Relaxed structures from a DFT study of interstitial N in ZrSiO4 (I41/amd)

They can include metastable forms and reference structures, such as a clean host or a free molecule. Learned potentials proposed many of the starting structures, and made any amorphous part.

A periodic cell (NO64Si16Zr16, charge -3), relaxed in r2SCAN with forces of up to 0.18 eV/Å left:
97
Lattice="6.6226 -6.6226 5.988 6.6226 6.6226 5.988 -6.6226 -6.6226 5.988" pbc="T T T"
O -1.163 -1.626 2.677
O 1.27 -1.615 2.729
Zr 3.333 1.632 3.733
Si 0.027 -1.684 3.765
O 3.294 -2.852 4.147
O 3.347 -0.434 4.23
O -0.009 -2.908 4.827
O 0.012 -0.483 4.856
Zr -0.115 -4.996 5.286
Si 3.323 -1.675 5.258
O 4.437 -4.816 5.557
O -2.24 -5.127 5.713
O 2.025 -4.971 5.692
O 2.106 1.649 5.684
O 4.552 1.664 5.684
O 2.098 -1.698 6.324
O 4.534 -1.662 6.336
Si 3.3 -4.957 6.711
Zr 0.004 -1.661 6.747
Zr 6.633 -1.675 6.739
Si 3.328 1.651 6.744
Si -3.677 -5.118 6.752
Zr 6.734 5.313 6.783
N -5.306 -5.9 6.955
O 5.725 -6.122 7.144
O 0 -6.205 7.217
O -0.045 -3.763 7.168
O 6.589 -3.695 7.234
O 6.628 0.457 7.177
O 6.649 2.92 7.184
O 3.203 -6.172 7.802
O -3.452 -3.822 7.824
O 3.353 -3.745 7.808
O 3.325 0.417 7.797
O 3.323 2.879 7.803
O -3.044 -6.22 7.923
Si 6.743 -5.136 8.098
Zr 3.388 -8.253 8.205
Si 6.629 1.697 8.241
Zr -3.262 -8.26 8.252
Si 0.014 -4.963 8.268
Zr 3.322 -1.65 8.251
O 1.22 -1.671 8.65
O -1.172 -8.309 8.667
O 1.268 -8.297 8.684
O -1.218 -1.679 8.666
O 5.405 -1.602 8.69
O 7.852 -1.633 8.659
O 5.491 -4.994 9.334
O 1.258 -4.92 9.306
O 5.404 1.659 9.328
O 7.834 1.654 9.328
O 7.844 -5.017 9.386
O -1.173 -4.896 9.366
Zr 3.397 -4.964 9.708
Si 0.008 -1.655 9.739
Si 6.64 -1.646 9.737
Zr 9.932 1.656 9.73
Si 0.037 -8.267 9.751
Zr 3.295 1.718 9.751
O 3.499 -9.404 10.06
O 3.372 -2.874 10.144
O 9.95 -2.885 10.147
O 3.343 -7.02 10.173
O 9.947 -0.451 10.154
O 3.249 -0.442 10.178
O -0.027 -9.466 10.83
O 0.025 -7.024 10.797
O 6.656 -2.863 10.804
O 0.05 -2.836 10.824
O 0.01 -0.395 10.754
O 6.647 -0.438 10.824
Si 3.346 -8.272 11.208
Zr 6.644 -4.975 11.178
Si 3.354 -1.671 11.236
Si 9.971 -1.669 11.226
Zr 0.075 -11.59 11.349
Zr 0.032 -4.888 11.271
O 2.165 -11.034 11.39
O 2.123 -4.957 11.645
O 4.555 -4.97 11.664
O 2.107 -8.281 12.26
O 4.537 -8.311 12.316
O 2.174 -1.762 12.332
O 4.595 -1.67 12.281
O 8.738 -1.671 12.29
O 11.179 -1.692 12.296
Si 3.327 -4.986 12.73
Zr 6.662 -1.677 12.744
O 6.615 -6.211 13.14
O 6.637 -3.756 13.138
O 3.293 -6.231 13.771
O 3.333 -3.771 13.805
Zr 3.307 -8.352 14.206
Si 6.605 -4.984 14.213
O 5.361 -4.986 15.229
O 7.846 -4.998 15.236

A periodic cell (NO64Si16Zr16, charge -1), relaxed in r2SCAN with forces of up to 0.30 eV/Å left:
97
Lattice="6.6226 -6.6226 5.988 6.6226 6.6226 5.988 -6.6226 -6.6226 5.988" pbc="T T T"
N 0.488 0.424 1.255
O 1.251 -1.758 2.699
O -1.203 -1.621 2.674
Si 0.021 -1.653 3.741
Zr 3.345 1.678 3.756
O 3.3 -2.829 4.129
O 3.311 -0.403 4.168
O -0.029 -2.862 4.829
O 0.06 -0.419 4.8
Zr 0.001 -4.961 5.232
Si 3.323 -1.635 5.226
O -4.476 -4.835 5.618
O 4.436 -4.727 5.568
O -2.067 -4.988 5.674
O 2.053 -4.948 5.672
O 2.114 1.673 5.699
O 4.548 1.662 5.67
O 2.107 -1.659 6.3
O 4.542 -1.63 6.302
Si -3.3 -4.937 6.729
Si 3.301 -4.924 6.714
Zr 0.017 -1.653 6.729
Zr 6.634 -1.652 6.727
Zr 6.613 5.025 6.733
O 5.687 -6.252 6.844
Si 3.338 1.665 6.754
O 6.625 2.879 7.146
O 0.011 -6.188 7.171
O 0 -3.742 7.166
O 6.59 -3.719 7.2
O 6.639 0.439 7.163
O -3.351 -6.159 7.804
O 3.257 -6.166 7.774
O -3.264 -3.722 7.804
O 3.33 -3.734 7.822
O 3.338 0.435 7.811
O 3.316 2.876 7.833
Zr -3.32 -8.268 8.22
Zr 3.325 -8.268 8.218
Si 0.02 -4.964 8.234
Zr 3.332 -1.644 8.23
Si 6.628 1.672 8.225
Si 6.718 -4.906 8.302
O 1.245 -1.697 8.627
O -1.214 -8.274 8.669
O 1.231 -8.292 8.668
O 7.857 -1.65 8.666
O -1.198 -1.643 8.653
O 5.415 -1.638 8.662
O -1.2 -4.971 9.305
O 1.241 -4.955 9.305
O 5.456 -4.989 9.322
O 5.409 1.664 9.3
O 7.846 1.674 9.299
O 7.896 -4.781 9.403
Si 0.009 -8.297 9.743
Zr 3.34 -4.959 9.713
Si 0.037 -1.677 9.711
Si 6.632 -1.643 9.736
Zr 3.308 1.675 9.738
Zr 9.941 1.694 9.726
O 3.362 -9.466 10.141
O 3.318 -7.037 10.146
O 9.931 -2.858 10.132
O 3.355 -2.872 10.153
O 3.302 -0.433 10.16
O 9.96 -0.418 10.184
O 0.004 -9.507 10.822
O 0.019 -7.058 10.8
O 0.008 -2.892 10.778
O 6.601 -2.852 10.825
O 0.12 -0.452 10.75
O 6.635 -0.42 10.799
Si 3.329 -8.257 11.22
Zr 0.022 -4.955 11.233
Si 3.323 -1.655 11.23
Si 9.924 -1.664 11.227
Zr -0.009 -11.65 11.319
Zr 6.649 -4.949 11.258
O 2.114 -4.956 11.644
O 4.551 -4.975 11.65
O 2.109 -8.273 12.295
O 4.547 -8.239 12.294
O 11.115 -1.808 12.302
O 2.12 -1.72 12.305
O 8.695 -1.65 12.291
O 4.547 -1.62 12.3
Si 3.331 -4.964 12.719
Zr 6.623 -1.649 12.74
O 6.652 -6.189 13.15
O 6.616 -3.749 13.169
O 3.305 -6.185 13.788
O 3.356 -3.746 13.79
Zr 3.329 -8.26 14.226
Si 6.632 -4.978 14.243
O 5.4 -5.017 15.287
O 7.863 -4.968 15.289

A periodic cell (NO64Si16Zr16, charge +1), relaxed in r2SCAN with forces of up to 0.33 eV/Å left:
97
Lattice="6.6226 -6.6226 5.988 6.6226 6.6226 5.988 -6.6226 -6.6226 5.988" pbc="T T T"
O -1.22 -1.72 2.683
O 1.211 -1.624 2.671
Si -0.003 -1.645 3.759
Zr 3.388 1.663 3.767
O 3.327 -2.871 4.156
O 3.326 -0.431 4.167
O 0.025 -2.857 4.828
O 0.012 -0.397 4.795
Zr 0.019 -4.947 5.249
Si 3.329 -1.654 5.236
O -4.555 -4.989 5.68
O -2.091 -4.965 5.66
O 4.572 -4.967 5.661
O 2.121 -4.943 5.651
O 2.133 1.638 5.699
O 4.577 1.665 5.675
O 4.561 -1.661 6.297
O 2.114 -1.649 6.314
Si -3.307 -4.966 6.737
Si 3.331 -4.968 6.732
Zr 0.022 -1.638 6.742
Zr 6.644 -1.609 6.726
Zr 6.651 4.863 6.692
Si 3.357 1.646 6.753
O 6.655 -3.756 7.099
O 5.738 -6.493 7.236
O 0.027 -6.157 7.152
O 0.026 -3.721 7.164
O 6.645 0.434 7.164
O 6.669 2.846 7.15
N 6.97 -6.234 7.432
O -3.328 -6.177 7.82
O 3.273 -6.191 7.8
O -3.291 -3.739 7.794
O 3.355 -3.749 7.803
O 3.375 0.425 7.821
O 3.319 2.855 7.835
Zr -3.286 -8.275 8.226
Zr 3.307 -8.3 8.219
Si 0.041 -4.942 8.229
Zr 3.333 -1.66 8.233
Si 6.646 1.645 8.242
Si 6.746 -4.702 8.377
O 1.232 -8.251 8.643
O -1.209 -8.237 8.647
O 5.431 -1.659 8.646
O 7.856 -1.66 8.653
O -1.195 -1.617 8.663
O 1.243 -1.619 8.662
O -1.177 -4.955 9.302
O 1.256 -4.948 9.305
O 5.466 -4.876 9.324
O 5.427 1.674 9.309
O 7.863 1.661 9.309
O 7.935 -4.745 9.425
Si 0.014 -8.229 9.706
Zr 3.338 -4.969 9.724
Si 0.025 -1.612 9.733
Si 6.64 -1.627 9.733
Zr 3.349 1.647 9.729
Zr 9.937 1.65 9.722
O 3.351 -7.059 10.143
O 3.347 -2.879 10.144
O 9.948 -2.874 10.123
O 3.302 -9.506 10.163
O 3.321 -0.437 10.161
O 9.97 -0.436 10.171
O 0.017 -9.462 10.764
O 0.024 -7.034 10.799
O 0.035 -2.863 10.778
O 6.621 -2.837 10.818
O 0.024 -0.405 10.836
O 6.638 -0.401 10.792
Zr 0.022 -11.499 11.098
Si 3.332 -8.274 11.223
Zr 0.041 -4.96 11.213
Si 3.337 -1.665 11.224
Si 9.942 -1.682 11.221
Zr 6.661 -4.931 11.276
O 2.12 -4.968 11.645
O 4.559 -4.97 11.655
O 2.106 -8.264 12.292
O 4.554 -8.271 12.296
O 11.138 -1.822 12.295
O 2.125 -1.708 12.299
O 8.714 -1.651 12.284
O 4.552 -1.634 12.3
Si 3.337 -4.966 12.723
Zr 6.638 -1.618 12.712
O 6.649 -6.171 13.146
O 6.643 -3.719 13.144
O 3.322 -6.182 13.802
O 3.333 -3.746 13.797
Zr 3.337 -8.277 14.22
Si 6.645 -4.944 14.196
O 5.426 -4.938 15.27
O 7.859 -4.941 15.277

A periodic cell (NO64Si16Zr16, charge +1, atomic moments summing to 1.6 μB), relaxed in r2SCAN with forces of up to 0.46 eV/Å left:
97
Lattice="6.6226 -6.6226 5.988 6.6226 6.6226 5.988 -6.6226 -6.6226 5.988" pbc="T T T"
O -1.202 -1.761 2.677
O 1.222 -1.682 2.652
Si 0.016 -1.663 3.747
Zr 3.387 1.669 3.761
O 3.32 -2.856 4.152
O 3.322 -0.422 4.166
O 0.036 -2.86 4.839
O 0.026 -0.405 4.774
Si 3.33 -1.645 5.236
Zr 0.018 -4.948 5.252
O 4.543 -4.867 5.633
O -4.537 -4.954 5.672
O -2.082 -4.966 5.664
O 2.106 -4.943 5.659
O 2.132 1.647 5.69
O 4.576 1.662 5.676
O 2.117 -1.644 6.317
O 4.56 -1.647 6.298
Si -3.3 -4.954 6.737
Si 3.326 -4.935 6.724
Zr 0.027 -1.649 6.743
Zr 6.646 -1.61 6.719
Zr 6.651 4.769 6.716
Si 3.352 1.651 6.751
O 5.657 -6.446 7.111
O 6.641 -3.706 7.121
O 6.668 2.804 7.146
O 0.023 -6.167 7.156
O 0.027 -3.729 7.173
O 6.647 0.415 7.167
N 6.865 -6.136 7.354
O -3.333 -6.169 7.817
O 3.317 -6.176 7.784
O -3.275 -3.731 7.799
O 3.338 -3.738 7.818
O 3.363 0.433 7.821
O 3.323 2.862 7.832
Zr -3.291 -8.271 8.232
Zr 3.323 -8.296 8.229
Si 0.039 -4.954 8.23
Zr 3.334 -1.648 8.239
Si 6.647 1.613 8.253
Si 6.723 -4.663 8.384
O -1.203 -8.251 8.648
O 1.242 -8.256 8.644
O 5.43 -1.654 8.657
O 7.862 -1.66 8.663
O -1.192 -1.631 8.67
O 1.247 -1.627 8.668
O -1.177 -4.967 9.306
O 1.256 -4.97 9.303
O 5.455 -4.859 9.331
O 7.864 1.65 9.312
O 5.427 1.66 9.31
O 7.931 -4.767 9.393
Si 0.022 -8.255 9.705
Zr 3.333 -4.959 9.731
Si 0.028 -1.629 9.739
Si 6.643 -1.629 9.738
Zr 3.346 1.658 9.736
Zr 9.944 1.669 9.73
O 3.362 -7.054 10.138
O 9.953 -2.871 10.133
O 3.311 -9.496 10.163
O 3.331 -2.874 10.16
O 3.323 -0.429 10.164
O 9.983 -0.427 10.185
O 0.029 -9.477 10.769
O 0.025 -7.05 10.791
O 0.041 -2.889 10.781
O 6.629 -2.845 10.821
O 0.024 -0.431 10.848
O 6.642 -0.408 10.801
Zr 0.025 -11.52 11.121
Si 3.339 -8.266 11.225
Zr 0.041 -4.991 11.206
Si 3.328 -1.652 11.229
Si 9.95 -1.675 11.224
Zr 6.659 -4.945 11.283
O 2.119 -4.977 11.649
O 4.559 -4.968 11.658
O 2.114 -8.254 12.293
O 4.56 -8.263 12.297
O 11.163 -1.817 12.292
O 2.101 -1.67 12.297
O 8.73 -1.651 12.295
O 4.542 -1.636 12.306
Si 3.337 -4.966 12.727
Zr 6.64 -1.627 12.714
O 6.652 -6.178 13.143
O 6.648 -3.729 13.151
O 3.33 -6.179 13.807
O 3.327 -3.742 13.793
Zr 3.342 -8.27 14.225
Si 6.647 -4.957 14.204
O 5.429 -4.957 15.275
O 7.86 -4.96 15.285

A periodic cell (NO64Si16Zr16, charge +3), relaxed in r2SCAN with forces of up to 0.27 eV/Å left:
97
Lattice="6.6226 -6.6226 5.988 6.6226 6.6226 5.988 -6.6226 -6.6226 5.988" pbc="T T T"
N 0.491 0.485 2.545
O -1.18 -1.64 2.619
O 1.266 -1.805 2.678
Si 0.023 -1.629 3.725
Zr 3.394 1.626 3.696
O 3.298 -0.456 4.143
O 3.418 -2.906 4.206
O -0.025 -2.861 4.805
O -0.006 -0.437 4.849
Zr -0.014 -4.94 5.218
Si 3.35 -1.66 5.242
O -2.093 -4.974 5.644
O -4.53 -4.923 5.641
O 2.073 1.635 5.567
O 4.518 1.649 5.632
O 4.596 -5.168 5.674
O 2.118 -4.916 5.688
O 2.11 -1.69 6.317
O 4.554 -1.561 6.346
Zr 6.717 -1.572 6.584
Si 3.354 -5.076 6.69
Si -3.312 -4.981 6.719
Zr -0.025 -1.661 6.716
Si 3.27 1.68 6.675
Zr 6.642 4.837 6.722
O 0.018 -6.181 7.122
O -0.006 -3.737 7.148
O 6.399 -3.68 7.068
O 6.623 2.819 7.13
O 6.566 0.403 7.167
O 7.003 -6.196 7.276
O 3.704 -3.731 7.693
O -3.302 -6.216 7.78
O -3.3 -3.779 7.817
O 3.272 0.473 7.779
O 3.283 2.885 7.755
O 3.275 -6.156 7.871
Zr -3.281 -8.323 8.215
Zr 3.335 -8.298 8.202
Si 0.008 -4.967 8.196
Si 5.305 -3.657 8.22
Zr 3.16 -1.508 8.216
Si 6.62 1.626 8.238
O -1.197 -8.255 8.609
O 1.251 -8.263 8.615
O 7.811 -1.634 8.569
O 5.386 -2.055 8.737
O -1.236 -1.625 8.678
O 1.181 -1.626 8.654
O 7.772 -5.169 9.011
O -1.202 -4.994 9.29
O 1.224 -4.917 9.276
O 7.837 1.635 9.309
O 5.39 1.651 9.287
O 5.296 -4.745 9.381
Si 0.027 -8.26 9.663
Si 6.727 -1.699 9.748
Zr 9.938 1.633 9.722
Zr 3.318 1.678 9.719
Si -0.03 -1.619 9.754
Zr 3.203 -5.063 9.861
O 3.358 -9.511 10.11
O 3.22 -2.899 10.086
O 9.912 -2.904 10.138
O 3.33 -0.453 10.121
O 9.903 -0.46 10.138
O 3.356 -7.09 10.168
O 0.023 -9.472 10.741
O 0.048 -7.035 10.741
O 6.572 -0.458 10.744
O -0.013 -2.879 10.785
O 6.802 -2.933 10.777
O 0.025 -0.426 10.865
Zr 0.034 -11.546 11.172
Si 3.36 -8.328 11.212
Zr -0.033 -4.958 11.21
Si 3.309 -1.697 11.191
Si 9.94 -1.675 11.21
Zr 6.577 -4.983 11.285
O 2.054 -5.02 11.69
O 4.495 -4.997 11.688
O 4.552 -1.741 12.235
O 2.12 -8.328 12.254
O 4.54 -8.314 12.315
O 2.103 -1.683 12.284
O 11.172 -1.657 12.277
O 8.731 -1.63 12.289
Zr 6.639 -1.649 12.704
Si 3.284 -5 12.764
O 6.623 -6.182 13.149
O 6.617 -3.752 13.132
O 3.289 -6.222 13.814
O 3.301 -3.779 13.819
Zr 3.326 -8.302 14.221
Si 6.62 -4.961 14.218
O 5.414 -4.963 15.3
O 7.845 -4.963 15.283

A periodic cell (NO64Si16Zr16, charge -2, atomic moments summing to 0.8 μB), relaxed in r2SCAN with forces of up to 0.23 eV/Å left:
97
Lattice="6.6226 -6.6226 5.988 6.6226 6.6226 5.988 -6.6226 -6.6226 5.988" pbc="T T T"
O 1.265 -1.691 2.729
O -1.165 -1.595 2.673
Si 0.022 -1.683 3.767
Zr 3.337 1.647 3.756
O 3.301 -2.852 4.146
O 3.332 -0.431 4.219
O -0.037 -2.901 4.834
O 0.034 -0.471 4.846
Zr -0.124 -4.987 5.283
Si 3.321 -1.668 5.254
O -4.538 -4.559 5.437
O 4.408 -4.801 5.554
O -2.249 -5.097 5.707
O 2.006 -4.973 5.688
O 2.105 1.651 5.703
O 4.549 1.665 5.686
O 2.097 -1.69 6.32
O 4.539 -1.664 6.327
Si 3.273 -4.945 6.708
Zr 0.005 -1.657 6.747
Zr 6.637 -1.668 6.742
Si -3.64 -5.103 6.759
Si 3.33 1.653 6.755
Zr 6.732 5.214 6.778
O 5.858 -6.093 7.028
O -0.012 -6.191 7.206
N -5.208 -6.031 7.19
O -0.049 -3.752 7.172
O 6.659 -3.74 7.177
O 6.621 0.46 7.175
O 6.626 2.923 7.181
O 3.266 -6.173 7.783
O -3.448 -3.812 7.822
O 3.327 -3.741 7.804
O 3.331 0.422 7.811
O 3.329 2.882 7.812
O -3.041 -6.215 7.917
Si 6.758 -5.118 8.131
Zr 3.377 -8.26 8.211
Zr 3.326 -1.652 8.243
Si 6.613 1.697 8.239
Zr -3.265 -8.278 8.25
Si 0.01 -4.956 8.265
O 1.227 -1.672 8.647
O -1.182 -8.288 8.662
O 1.26 -8.277 8.674
O -1.211 -1.652 8.683
O 5.416 -1.629 8.671
O 7.857 -1.633 8.66
O 5.496 -5.021 9.302
O 1.258 -4.932 9.301
O 5.393 1.663 9.328
O 7.823 1.668 9.318
O -1.174 -4.894 9.368
O 7.847 -4.934 9.419
Si 0.031 -8.246 9.739
Zr 3.394 -4.972 9.697
Si 0.025 -1.639 9.741
Si 6.64 -1.645 9.735
Zr 9.894 1.658 9.721
Zr 3.286 1.697 9.754
O 3.448 -9.431 10.088
O 3.39 -2.884 10.133
O 3.341 -7.031 10.165
O 9.959 -2.874 10.152
O 3.252 -0.454 10.181
O 9.951 -0.438 10.16
O -0.037 -9.461 10.806
O 0.025 -7.024 10.805
O 6.642 -2.855 10.81
O 0.049 -2.82 10.836
O 0.082 -0.383 10.772
O 6.636 -0.429 10.813
Zr -0.046 -11.548 11.232
Si 3.34 -8.272 11.214
Zr 6.643 -4.964 11.187
Si 3.357 -1.69 11.233
Si 9.974 -1.658 11.23
Zr 0.032 -4.897 11.267
O 2.118 -4.956 11.649
O 4.549 -4.974 11.644
O 2.101 -8.284 12.265
O 4.534 -8.301 12.319
O 2.171 -1.817 12.322
O 4.588 -1.663 12.287
O 8.741 -1.663 12.294
O 11.187 -1.684 12.297
Si 3.331 -4.988 12.722
Zr 6.655 -1.66 12.734
O 6.594 -6.201 13.142
O 6.61 -3.744 13.137
O 3.307 -6.223 13.778
O 3.361 -3.779 13.809
Zr 3.312 -8.342 14.211
Si 6.603 -4.971 14.201
O 7.842 -4.974 15.224
O 5.394 -4.972 15.283

A periodic cell (NO64Si16Zr16, atomic moments summing to 0.8 μB), relaxed in r2SCAN with forces of up to 0.22 eV/Å left:
97
Lattice="6.6226 -6.6226 5.988 6.6226 6.6226 5.988 -6.6226 -6.6226 5.988" pbc="T T T"
N 0.424 0.343 1.485
O 1.256 -1.799 2.709
O -1.2 -1.669 2.674
Si 0.021 -1.668 3.746
Zr 3.36 1.673 3.764
O 3.332 -2.852 4.145
O 3.31 -0.416 4.168
O -0.029 -2.863 4.846
O 0.056 -0.411 4.78
Zr -0.011 -4.95 5.242
Si 3.325 -1.645 5.229
O 4.47 -4.831 5.574
O -4.559 -4.956 5.666
O -2.107 -4.976 5.665
O 2.064 -4.945 5.664
O 2.118 1.655 5.698
O 4.556 1.662 5.674
O 2.109 -1.66 6.304
O 4.549 -1.641 6.299
Si -3.329 -4.958 6.735
Si 3.304 -4.939 6.711
Zr 0.015 -1.646 6.729
Zr 6.636 -1.629 6.728
Zr 6.628 4.934 6.729
Si 3.34 1.657 6.754
O 5.788 -6.299 6.936
O 6.627 -3.755 7.125
O 6.624 2.857 7.141
O 0.002 -6.167 7.159
O 0.002 -3.731 7.169
O 6.636 0.434 7.167
O -3.345 -6.167 7.823
O 3.299 -6.176 7.771
O -3.293 -3.73 7.793
O 3.337 -3.742 7.807
O 3.342 0.434 7.819
O 3.311 2.867 7.835
Zr -3.312 -8.278 8.227
Zr 3.328 -8.281 8.218
Si 0.023 -4.952 8.234
Zr 3.328 -1.652 8.229
Si 6.621 1.659 8.232
Si 6.736 -4.799 8.341
O 1.242 -1.659 8.637
O 5.42 -1.654 8.65
O -1.211 -8.252 8.653
O 1.234 -8.258 8.65
O 7.852 -1.659 8.661
O -1.199 -1.631 8.655
O -1.192 -4.956 9.31
O 1.247 -4.958 9.298
O 5.464 -4.917 9.324
O 5.401 1.669 9.303
O 7.837 1.673 9.304
O 7.913 -4.718 9.42
Si 0.013 -8.252 9.716
Zr 3.341 -4.964 9.714
Si 0.031 -1.642 9.717
Si 6.63 -1.634 9.735
Zr 3.313 1.658 9.74
Zr 9.914 1.679 9.717
O 3.338 -7.049 10.139
O 3.341 -2.877 10.149
O 9.95 -2.862 10.128
O 3.317 -9.491 10.159
O 3.309 -0.438 10.156
O 9.96 -0.423 10.174
O 0.008 -9.479 10.781
O 0.017 -7.044 10.8
O 0.026 -2.869 10.779
O 6.6 -2.837 10.827
O 0.071 -0.414 10.775
O 6.628 -0.406 10.792
Zr -0.044 -11.549 11.154
Si 3.326 -8.263 11.221
Zr 0.029 -4.954 11.225
Si 3.323 -1.66 11.226
Si 9.933 -1.667 11.223
Zr 6.652 -4.938 11.265
O 2.113 -4.966 11.641
O 4.552 -4.975 11.649
O 2.101 -8.263 12.29
O 4.545 -8.249 12.295
O 11.128 -1.796 12.298
O 2.112 -1.7 12.3
O 4.541 -1.629 12.299
O 8.704 -1.649 12.284
Si 3.33 -4.969 12.717
Zr 6.625 -1.628 12.72
O 6.642 -6.179 13.143
O 6.63 -3.729 13.149
O 3.31 -6.183 13.796
O 3.341 -3.75 13.788
Zr 3.33 -8.269 14.22
Si 6.634 -4.956 14.205
O 5.411 -4.961 15.271
O 7.843 -4.946 15.285

A periodic cell (NO64Si16Zr16, charge +2, atomic moments summing to 0.8 μB), relaxed in r2SCAN with forces of up to 0.47 eV/Å left:
97
Lattice="6.6226 -6.6226 5.988 6.6226 6.6226 5.988 -6.6226 -6.6226 5.988" pbc="T T T"
O 0.368 0.355 1.292
O -1.182 -1.641 2.614
N 0.462 0.378 2.633
O 1.287 -1.917 2.655
Si 0.063 -1.528 3.678
Zr 3.303 1.61 3.691
O 3.28 -0.475 4.139
O 3.436 -2.921 4.212
O -0.008 -2.806 4.78
O -0.011 -0.426 4.897
Zr -0.013 -4.887 5.201
Si 3.355 -1.672 5.239
O -2.094 -4.963 5.647
O -4.525 -4.932 5.636
O 2.07 1.647 5.604
O 4.506 1.635 5.624
O 4.585 -5.175 5.67
O 2.113 -4.907 5.688
O 2.12 -1.7 6.32
O 4.558 -1.555 6.34
Zr 6.715 -1.568 6.585
Si 3.35 -5.071 6.689
Si -3.317 -4.991 6.72
Zr -0.024 -1.648 6.696
Si 3.281 1.682 6.685
Zr 6.661 4.884 6.719
O 0.012 -6.172 7.115
O -0.017 -3.729 7.14
O 6.414 -3.677 7.073
O 6.604 2.823 7.106
O 6.56 0.406 7.174
O 3.72 -3.727 7.683
O -3.296 -6.231 7.769
O -3.333 -3.786 7.812
O 3.284 0.473 7.787
O 3.295 2.886 7.763
O 3.265 -6.15 7.872
Zr -3.29 -8.331 8.204
Zr 3.354 -8.295 8.199
Si -0.019 -4.962 8.193
Si 5.324 -3.665 8.225
Zr 3.169 -1.515 8.211
Si 6.619 1.649 8.227
O -1.194 -8.26 8.61
O 1.256 -8.263 8.62
O 1.185 -1.626 8.645
O 7.814 -1.624 8.567
O 5.394 -2.051 8.731
O -1.239 -1.626 8.674
O 7.756 -5.211 9.171
O -1.232 -4.993 9.278
O 1.207 -4.909 9.268
O 5.393 1.675 9.284
O 7.842 1.652 9.296
O 5.269 -4.718 9.406
Si 0.029 -8.271 9.666
Si 6.729 -1.674 9.747
Si -0.027 -1.624 9.741
Zr 9.947 1.631 9.719
Zr 3.317 1.681 9.723
Zr 3.195 -5.059 9.862
O 3.355 -9.509 10.111
O 3.22 -2.894 10.069
O 9.9 -2.906 10.136
O 3.341 -0.453 10.119
O 9.901 -0.462 10.134
O 3.359 -7.089 10.167
O 0.025 -9.483 10.748
O 0.048 -7.038 10.74
O 6.576 -0.425 10.73
O -0.009 -2.877 10.773
O 6.803 -2.897 10.787
O 0.035 -0.426 10.843
Zr 0.037 -11.579 11.224
Si 3.361 -8.327 11.21
Zr 6.596 -4.97 11.248
Zr -0.056 -4.947 11.2
Si 3.323 -1.702 11.182
Si 9.941 -1.678 11.207
O 2.049 -5.019 11.688
O 4.494 -5.007 11.683
O 2.118 -8.322 12.248
O 4.567 -1.741 12.223
O 4.533 -8.32 12.319
O 2.125 -1.715 12.27
O 11.172 -1.66 12.269
O 8.736 -1.622 12.291
Zr 6.645 -1.641 12.703
Si 3.286 -5.008 12.758
O 6.62 -3.743 13.137
O 6.627 -6.177 13.157
O 3.283 -6.23 13.809
O 3.329 -3.791 13.816
Zr 3.325 -8.312 14.22
Si 6.624 -4.955 14.222
O 5.419 -4.971 15.309
O 7.85 -4.96 15.289

A periodic cell (NO64Si16Zr16, charge +4, atomic moments summing to 0.9 μB), relaxed in r2SCAN with forces of up to 0.28 eV/Å left:
97
Lattice="6.6226 -6.6226 5.988 6.6226 6.6226 5.988 -6.6226 -6.6226 5.988" pbc="T T T"
N 0.65 0.502 2.427
O -1.182 -1.656 2.611
O 1.245 -1.641 2.7
Zr 3.47 1.636 3.717
Si -0.028 -1.65 3.753
O 3.326 -0.442 4.149
O 3.383 -2.888 4.19
O -0.009 -2.868 4.81
O -0.036 -0.395 4.788
Zr -0.019 -4.959 5.227
Si 3.344 -1.652 5.244
O 2.073 1.628 5.545
O -2.104 -4.964 5.639
O 4.532 1.663 5.648
O 4.59 -5.152 5.664
O -4.566 -4.963 5.688
O 2.113 -4.917 5.697
O 2.099 -1.671 6.313
O 4.55 -1.583 6.348
Zr 6.717 -1.577 6.592
Si 3.354 -5.079 6.692
Si -3.308 -4.983 6.723
Zr -0.025 -1.665 6.73
Si 3.262 1.677 6.671
Zr 6.613 4.791 6.686
O 0.019 -6.179 7.122
O 6.409 -3.696 7.074
O 0 -3.736 7.15
O 6.563 0.397 7.169
O 6.656 2.816 7.152
O 6.868 -6.212 7.259
O 3.707 -3.745 7.713
O -3.276 -6.216 7.788
O -3.306 -3.787 7.831
O 3.267 0.47 7.777
O 3.264 2.88 7.755
O 3.299 -6.169 7.866
Zr -3.237 -8.314 8.216
Zr 3.321 -8.306 8.205
Si 0.036 -4.966 8.196
Si 5.31 -3.663 8.225
Zr 3.162 -1.512 8.219
Si 6.615 1.609 8.248
O -1.188 -8.253 8.61
O 1.25 -8.257 8.612
O 7.81 -1.64 8.575
O 5.387 -2.062 8.74
O -1.236 -1.628 8.673
O 1.178 -1.631 8.655
O 7.829 -5.154 8.896
O -1.164 -4.995 9.3
O 1.252 -4.925 9.271
O 7.827 1.624 9.324
O 5.382 1.651 9.288
O 5.346 -4.767 9.375
Si 0.034 -8.253 9.666
Zr 9.924 1.633 9.729
Zr 3.314 1.67 9.72
Si 6.724 -1.703 9.751
Si -0.033 -1.623 9.752
Zr 3.221 -5.07 9.857
O 3.34 -9.52 10.116
O 3.223 -2.904 10.098
O 9.916 -2.903 10.138
O 3.321 -0.456 10.126
O 9.902 -0.458 10.137
O 3.363 -7.096 10.169
O 0.024 -9.467 10.74
O 0.052 -7.035 10.748
O 6.563 -0.464 10.749
O -0.014 -2.89 10.78
O 6.804 -2.939 10.78
O 0.011 -0.432 10.866
Zr 0.013 -11.527 11.14
Si 3.357 -8.333 11.215
Zr -0.011 -4.973 11.214
Si 3.297 -1.698 11.2
Si 9.934 -1.674 11.207
Zr 6.55 -4.964 11.325
O 2.055 -5.028 11.685
O 4.488 -4.979 11.701
O 4.545 -1.742 12.245
O 2.121 -8.328 12.262
O 4.547 -8.319 12.31
O 2.089 -1.671 12.3
O 11.166 -1.665 12.275
O 8.727 -1.629 12.288
Zr 6.643 -1.644 12.702
Si 3.27 -4.992 12.771
O 6.62 -6.184 13.149
O 6.615 -3.751 13.141
O 3.287 -6.214 13.819
O 3.262 -3.767 13.824
Zr 3.324 -8.296 14.221
Si 6.616 -4.964 14.22
O 5.401 -4.954 15.29
O 7.838 -4.968 15.287
